{"formula": "AlSbO₄ (aluminum antimonate)", "sg": "P4̄2₁m", "xc": "r2SCANh", "V/N [A^3/atom]": 10}
{"formula": "Cu₅Be₃Zn₂", "sg": "P4/mmm", "xc": "r2SCAN", "V/N [A^3/atom]": 11}
{"formula": "NaFePO4", "sg": "Pnma", "xc": "r2SCAN+U", "V/N [A^3/atom]": 11, "lab value": "volume 11.12 Å³/atom (diffraction)"}
{"formula": "Cu₁₃Ti₅Se₁₆", "sg": "Pmm2", "xc": "r2SCAN+rVV10", "V/N [A^3/atom]": 20}